MnFe (space group Pm-3m); PBEsol; computed E$_{gap}$ 0.00 eV
AgGaSeS (space group Pmm2), 3 + 3 superlattice; PBEsol (remark: doubtful: the gap is so narrow that the bands may be crossed or inverted); computed E$_{gap}$ 0.04 eV [observed: AgGaSeS (alloy, I-42d): band gap 2.33 eV (nanostructure, UV-vis absorption edge extrapolation)]
TiPdSi (space group Pnma); HSE06; computed E$_{gap}$ 0.00 eV
ReMoB$_{2}$ (space group P2/c, monoclinic), 2 + 2 superlattice; HSE06; computed E$_{gap}$ 0.00 eV